Compound  Space group  System  Method  Remark  Result  lab value
GaCrO3  No. 161  V(O)^0 center, 40-atom simulation cell, with respect to the elemental phases  r2SCAN  -  defect formation enthalpy ΔHf 5.3 eV  -
ordered Ga0.5Al0.5N  -  (11-20)-oriented slab, about 8 Å thick, with indium in place of the outermost gallium  PBE  -  calculated band gap Eg 1.2 eV  -
Ca4Sb2Se  P-6m2  (11-20) surface, 12.4 Å film  HSE06  -  CBM depth below vacuum 2.5 eV  -
V2Zr  No. 141  Ta(Zr) center, 12.5% Ta doping, +2.4% biaxial strain in the (001) plane  PBEsol  -  lattice parameter a 5.253 Å; c 6.960 Å; mean distance between the dopant and its 16 nearest neighbours 3.003 Å; lattice volume change on a per-atom basis -0.689 %  -
α-platinic oxide  No. 164  two-dimensional (2D) nanosheet, 1-layer  r2SCAN+D3(BJ)  -  CBM effective mass 1.41 m_0  -
CsCl-type OsHf  -  (1 1 0) surface plane, 6.8 Å thin film  PBEsol  -  work function Φ 4.6 eV  -
silicon(IV) oxide  No. 33  (0 1 0) surface plane, 7.1 Å thin film  r2SCAN  -  calculated Eg (direct) 4.359 eV  bulk SiO2 (P42/mnm): optical gap 8.75 eV (single crystal, 290 K, optical absorption threshold)
GaInS3  No. 161  (11-20) surface plane, 6.4 Å thin film  PBEsol  -  CBM depth below vacuum 5.1 eV  -
MgSiO3  C2/m  -  HSE06@PBE  -  calculated Eg (direct) 6.586 eV  MgSiO3 (enstatite, Pbca): band gap 8.8 eV (300 K, normal-incidence specular reflectance)
LaAgAl3  I4mm  (100) surface, 10.9 Å film  r2SCAN+SOC  doubtful: it includes the strain energy of another functional's geometry  surface formation energy 1.2 J m-2  -
LaLuO3  -  (11-20) film, about 8 Å thick (on the ordered crystal's own axes)  PBE0@PBE  -  calculated band gap Eg 5.1 eV  -
tantalum diboride  -  (11-20)-oriented slab, about 9 Å thick, with manganese in place of the outermost tantalum  PBEsol  -  net spin moment 0.3 μB/atom  -